Computed values

## Sn2SSe in R-3m
SevenNet-0 (machine-learned potential) results
average volume per atom: 26.4 Å3/atom

## tetragonal La2CoIn5Ga5 in I-4m2, +0.5% biaxial strain parallel to (100)
PBE results
average volume per atom: 24.0 Å3/atom

## cubic Sr2TiPbO6 in Fm-3m
LAK results
average volume per atom: 13.8 Å3/atom

## orthorhombic ordered Sn0.5Ge0.5O in Imma
rev-vdW-DF2 results
average volume per atom: 16.2 Å3/atom

## tetragonal ordered Zr0.5Ti0.5N in P4/mmm
PBEsol results
average volume per atom: 10.7 Å3/atom

## monoclinic Ag3SnP7 in P21/m
PBEsol results
average volume per atom: 19.5 Å3/atom
expt.: volume 19.82 Å³/atom (diffraction)

## SiTeO4 in Cmmm, at 20 GPa
PBE+D3(BJ) results
average volume per atom: 10.4 Å3/atom

## monoclinic Pb2ZrGeN4 in Cm, -1% biaxial strain parallel to (100)
PET-MAD-S 1.6 (machine-learned potential) results
average volume per atom: 16.3 Å3/atom

## Nb4C3 in R-3m, -0.5% uniaxial strain along [11-20]
MACE-MPA-0 (machine-learned potential) results
remark: doubtful: the cells may differ in a second way, such as a distortion that only some of them made, so their differences needn't come from the stated change
average volume per atom: 12.6 Å3/atom

## monoclinic Ge2Sb2SeTe4 in Cm, -3% biaxial strain parallel to (010)
MACE-MPA-0 (machine-learned potential) results
average volume per atom: 30.2 Å3/atom

## beta-tin Ge
GFN1-xTB (tight binding) results
average volume per atom: 19.2 Å3/atom
expt.: Ge (Fd-3m): volume 22.64 Å³/atom (298 K, diffraction)

## cristobalite-type BPO4 in I-4, -3% biaxial strain in the (001) plane
PET-OMat-S (machine-learned potential) results
average volume per atom: 10.5 Å3/atom
expt.: unstrained BPO4 (I-4): volume 10.38 Å³/atom (diffraction)

## tetragonal RuO2 in P42/mnm
GFN1-xTB (tight binding) results
average volume per atom: 10.6 Å3/atom
expt.: volume 10.46 Å³/atom (diffraction)

## Ca2PbCl6 in P-3m1
SevenNet-0 (machine-learned potential) results
average volume per atom: 26.9 Å3/atom

## hexagonal Hf3C2 in P63/mmc, pressurized to 8 GPa
PBEsol results
average volume per atom: 14.3 Å3/atom

## orthorhombic ordered Hf0.6Zr0.4N in Immm, +2% biaxial strain parallel to (100)
r2SCAN results
average volume per atom: 12.0 Å3/atom

## rhombohedral ordered In0.75Al0.25N in R-3m
r2SCAN results
average volume per atom: 11.5 Å3/atom

## trigonal NbMoS3Se in P3m1, pressurized to 3 GPa
LDA results
average volume per atom: 17.4 Å3/atom

## tetragonal Fe6PtNi in P4/mmm
PBEsol results
average volume per atom: 11.8 Å3/atom

## In7AlP2As6 in Pm
PBE results
average volume per atom: 28.0 Å3/atom

## trigonal ordered Hf0.5Zr0.5Se2 in P-3m1, +0.75% biaxial strain parallel to (0001)
PBE+D3(BJ) results
average volume per atom: 24.6 Å3/atom

## orthorhombic GeBi2Se2Te2 in Imm2
PET-OMat-S (machine-learned potential) results
average volume per atom: 32.5 Å3/atom

## tetragonal TaNb2P3 in I4/mmm
PBEsol results
average volume per atom: 15.8 Å3/atom

## rhombohedral WAl in R-3m
PET-MAD-S 1.6 (machine-learned potential) results
average volume per atom: 15.2 Å3/atom

## Ge2BiGaTe5 in P3m1, +1% uniaxial strain along [1-100]
rev-vdW-DF2 results
average volume per atom: 29.3 Å3/atom

## trigonal CdS in P3m1, -1.5% biaxial strain parallel to (0001)
r2SCAN results
average volume per atom: 25.0 Å3/atom
expt.: unstrained CdS (F-43m): volume 24.81 Å³/atom (diffraction)

## ScTaO4 in P-4m2
MACE-MPA-0 (machine-learned potential) results
average volume per atom: 10.8 Å3/atom

## Ag3Mg5 in Amm2
PBEsol results
average volume per atom: 18.9 Å3/atom

## orthorhombic BaPbHf2O6 in Pmm2
SevenNet-l3i5 (machine-learned potential) results
average volume per atom: 14.7 Å3/atom

## beta-quartz GeO2 in P6222, pressurized to 8 GPa
PET-OMat-S+D3(BJ) (machine-learned potential) results
average volume per atom: 15.1 Å3/atom
expt.: GeO2 (P42/mnm) at ambient pressure: volume 9.21 Å³/atom (diffraction)

## monoclinic AlCl3 in C2/m, -1% biaxial strain parallel to (001)
revPBE+D3(BJ) results
average volume per atom: 21.1 Å3/atom
expt.: unstrained AlCl3 (C2/m): volume 22.09 Å³/atom (diffraction)

## TaMo2CN2 in Cm
PBEsol results
average volume per atom: 10.3 Å3/atom